{"formula": "BaMgO2", "sg": "P3_121, trigonal", "xc": "HSEsol", "mean atomic volume [Å³ per atom]": 16.5}
{"formula": "S4SnTe2Ti2", "sg": "Cm, monoclinic", "xc": "optB88-vdW", "mean atomic volume [Å³ per atom]": 24.7}
{"formula": "OsFeP2", "sg": "Pmc21", "xc": "DFT-HSE06", "mean atomic volume [Å³ per atom]": 12.2}
{"formula": "Ba4Ge3O12Sn", "sg": "P1, triclinic", "xc": "DFT-r2SCAN", "mean atomic volume [Å³ per atom]": 17.4}
{"formula": "PbSe5Sr4", "sg": "I4/m, tetragonal", "xc": "DFT-r2SCAN", "mean atomic volume [Å³ per atom]": 30.6}
{"formula": "Mg2NbPd3", "sg": "P4/mmm, tetragonal", "xc": "DFT-r2SCAN", "mean atomic volume [Å³ per atom]": 15.7}
{"formula": "In3Ni2", "sg": "P-3m1, trigonal", "xc": "SevenNet-0 (machine-learned potential)", "mean atomic volume [Å³ per atom]": 18.1, "experiment": "volume = 17.65 Å³/atom (diffraction)"}
{"formula": "HgSSe2Zn2", "sg": "P1, triclinic", "xc": "DFT (LDA)", "mean atomic volume [Å³ per atom]": 22.5}